1. Ga2NP in P3m1: DFT-PBEsol density of states within about 0.4 eV of the Fermi level 0.074 states/eV per atom
2. cubic potassium hexafluorochromate(IV): DFT-PBE net magnetic moment 0.22 μB/atom
3. RuCo2NiSi8 in P4/mmm, Al substituting for Co, 1 in 4: DFT-PBEsol density of states within about 0.4 eV of the Fermi level 0.278 states/eV per atom
4. Rb2SbCl6 in Fm-3m, (111) surface, 5.8 Å thick: DFT-PBEsol mean distance to the nearest neighbour 2.702 Å, distance between the film's outermost nuclei 2.852 Å, shortest distance between two atoms 2.517 Å
5. HfZr2TaS8, scandium-on-zirconium substitution (site 1 of 2) in a sheet, 1 of 4 replaced: DFT-r2SCAN substitution energy -0.66 eV
6. ordered Ge0.25Si0.75O2 in Cmmm, fluorine-on-oxygen substitution (site 3 of 3), 1 of 32 replaced: DFT-PBEsol lattice constant a 5.971 Å, lattice constant b 6.108 Å, lattice constant c 5.515 Å, mean distance from the doped site to its 3 nearest neighbours 1.974 Å, change in volume per atom 1.825 %
7. TiSiC2 in R3m, neutral antisite silicon on the titanium sublattice, 28-atom supercell: DFT-PBE mean outward shift of the defect site's first shell of neighbours -0.105 Å, largest shift of a host atom 0.134 Å
8. Ta3CN2 in Amm2, (010) surface, 4.6 Å thick: DFT-PBEsol surface energy 3.56 J/m2
9. SrAuSi3 in I4mm, silver-on-gold substitution, 1 of 5 replaced: vdW-DF-C09 (remark: doubtful: it includes the strain energy of another functional's geometry) substitution energy 0.81 eV
10. Hf3Zr2C2N3 in Cm, neutral hafnium vacancy defect (site 1 of 3), 30-atom supercell: DFT-PBE mean outward shift of the defect site's first shell of neighbours 0.120 Å, largest shift of a host atom 0.137 Å
11. GaAlNP in P3m1, (11-20) surface, 3.5 Å film: WC ionization energy 5.51 eV
12. NaCrSe2 in R-3m, (11-20) surface, 3.8 Å film: DFT-PBE work function 4.07 eV
13. Hf3TaC4 in P4/mmm: DFT-PBE density of states within about 0.4 eV of the Fermi level 0.199 states/eV per atom
14. ordered Mg0.75Cd0.25, film, in (111) orientation,, roughly 13 Å in thickness, outermost Cd sites occupied by Al: DFT-PBEsol calculated band gap 0.00 eV
15. SnGe2O6 in C2/c, bismuth-on-tin substitution, 1 of 4 replaced: DFT-r2SCAN net spin moment of the cell 1 μB, largest spin moment on one atom 0.185 μB
16. 3R-indium(II) selenide: PBE+D3(BJ) formation energy -0.48 eV/atom; vs experimental value: formation enthalpy -118 kJ/mol, or -0.611 eV per atom (at 298 K)